{"compound": "GaCoSc2", "space_group": "Fm-3m", "system": "(3 1 1) surface", "method": "r2SCAN", "surface energy [J m⁻²]": 1.86}
{"compound": "GaN", "space_group": "R-3", "system": "(11-20) surface", "method": "r2SCAN", "surface energy [J m⁻²]": 0.99}
{"compound": "Al2O3", "space_group": "C2/c", "system": "(111) surface", "method": "r2SCAN", "ionization potential [eV]": 6.25}
{"compound": "VB2", "space_group": "C2/m", "system": "(001) surface", "method": "r2SCAN", "surface energy [J m⁻²]": 1.60}
{"compound": "ScV7O19", "space_group": "P63mc", "method": "r2SCAN", "formation energy from the elements [eV per atom]": -2.59}
{"compound": "L21 AlMnCo2", "method": "r2SCAN", "cell volume per atom [Å3/atom]": 11.3}
{"compound": "Al2Ba2S5", "space_group": "C2/c", "method": "HSE06", "calculated E_g (direct) [eV]": 4.43, "calculated band gap in the presence of spin-orbit coupling [eV]": 4.31, "D_calc [g/cm³]": 3.44, "signed distance to the hull of all other phases (positive above) [meV/atom]": 2}
{"compound": "PbO2", "space_group": "Pbca", "method": "r2SCAN", "cell volume per atom [Å3/atom]": 12.7, "experimental value": "PbO2 (P42/mnm): volume = 13.87 Å³/atom (diffraction)"}
{"compound": "MgV2O6·2H2O", "space_group": "C2/m", "method": "r2SCAN+rVV10", "formation energy from the elements [eV per atom]": -2.04}
{"compound": "AlFeNa2O4", "space_group": "I-4", "method": "r2SCAN+U", "net magnetization [μB per atom]": 0.62}
{"compound": "AlCsS3", "space_group": "P21/c", "method": "HSE06", "calculated E_g (direct) [eV]": 3.80}
{"compound": "Li3Pr2B3O9", "space_group": "P21/c", "method": "HSE06", "remark": "4f levels left out", "calculated bandgap energy [eV]": 6.41}
{"compound": "Bi2(SO4)2(S2O3)", "space_group": "Cc", "method": "HSE06", "calculated E_g (direct) [eV]": 4.88, "calculated band gap in the presence of spin-orbit coupling [eV]": 3.76}
{"compound": "NiPtGe", "space_group": "P4/nmm", "system": "(112) surface, no spin", "method": "r2SCAN", "work function φ [eV]": 4.94}
{"compound": "ordered In0.5Ga0.25Al0.25N", "space_group": "R3m", "system": "(11-20) surface", "method": "r2SCAN+rVV10", "ionization potential [eV]": 5.28}
{"compound": "pyrochlore Zr2Sm2O7", "method": "r2SCAN", "D_calc [g/cm³]": 6.60, "signed distance to the hull of all other phases (positive above) [meV/atom]": -1, "experimental value": "density = 6490 kg/m³"}
{"compound": "monoclinic WO2", "method": "r2SCAN+U", "calculated E_g (direct) [eV]": 1.41, "calculated band gap in the presence of spin-orbit coupling [eV]": 1.12}
{"compound": "Y3Cu4Si4", "space_group": "Immm", "system": "(114) surface", "method": "r2SCAN", "work function φ [eV]": 3.89}
{"compound": "Ca3Al2As2Se2", "space_group": "R-3m", "system": "(01-18) surface", "method": "r2SCAN+rVV10", "surface energy [J m⁻²]": 0.62}
{"compound": "Ti3ON3", "space_group": "I-43m", "system": "(3 1 0) surface", "method": "r2SCAN", "work function φ [eV]": 3.77}
{"compound": "CaS", "space_group": "P63/mmc", "method": "r2SCAN", "D_calc [g/cm³]": 2.59, "signed distance to the hull of all other phases (positive above) [meV/atom]": 17, "cohesive energy of the solid [eV per atom]": 4.96, "experimental value": "CaS (Fm-3m): cohesive energy = 222 kcal/mol; CaS (cubic, Fm-3m): density = 2.59 g/cm³ (298 K)"}
{"compound": "CuCr2As2S4", "space_group": "P3m1", "method": "r2SCAN", "shear elastic modulus [GPa]": 30, "E [GPa]": 75}
{"compound": "ordered Mg0.5Zn0.5S", "space_group": "I-42d", "method": "r2SCAN", "energy separation to the next conduction band at the CBM [eV]": 0.55, "minimum VB1–VB2 splitting over states near the VBM [eV]": 0.00, "smallest principal effective mass of holes [m_e]": 1.11, "maximum eigenvalue of the hole effective-mass tensor [m_e]": 1.16, "abs(E_v↑ − E_v↓) [eV]": 0.00, "splitting between the top two valence bands at the VBM [eV]": 0.01}
{"compound": "Zn2Mo2Ti5C6", "space_group": "R-3m", "method": "r2SCAN", "net magnetization [μB per atom]": 0.00}